DFT results

Cd<sub>3</sub>Hg<sub>3</sub>S<sub>2</sub>Se<sub>4</sub> (No. 156); DFT-PBEsol; lowest Γ-point phonon frequency excluding acoustic modes (imaginary reported as negative): 17.90 1/cm; lattice thermal conductivity (κ<sub>xx</sub> + κ<sub>yy</sub> + κ<sub>zz</sub>)/3 at 300 K: 1.128 W/(m·K); lattice thermal conductivity κ<sub>⊥</sub> (normal to c) at 300 K: 1.327 W/(m·K); lattice thermal conductivity (κ<sub>xx</sub> + κ<sub>yy</sub> + κ<sub>zz</sub>)/3 at 300 K with one isotope per element: 1.137 W/(m·K)
hcp Fe; PET-OMat-S (machine-learned potential) (remark: without LO-TO splitting); highest phonon wavenumber at q = 0 (without LO–TO splitting): 294 1/cm
Ta2Nb2AsP3 (Pmm2); DFT-HSE06; enthalpy of formation: -1.06 eV/atom
Sn<sub>2</sub>Se (No. 63), at p = 2 GPa; optB86b-vdW; D(E) averaged from about 0.2 eV below to about 0.2 eV above E<sub>F</sub>: 0.089 states/eV per atom
TaCo<sub>5</sub> (No. 65); r²SCAN+rVV10; D(E) averaged from about 0.2 eV below to about 0.2 eV above E<sub>F</sub>: 0.623 states/eV per atom; spin polarization ratio near the Fermi energy: -63.32 %; largest on-site spin moment: 1.739 μB
Ba2Sr2AsSbI2 (P2/m); r²SCAN+D3(BJ)-ATM; electron effective mass: 0.41 m₀
Ti<sub>2</sub>Ga (No. 139); DFT-r2SCAN; average volume per atom: 16.2 Å³/atom; vs measured: Ti2Ga (P63/mmc): volume 16.15 Å³/atom (diffraction)
ordered ScAl<sub>0.5</sub>Ga<sub>0.5</sub>WO<sub>6</sub> (No. 147); DFT-PBEsol; average volume per atom: 10.6 Å³/atom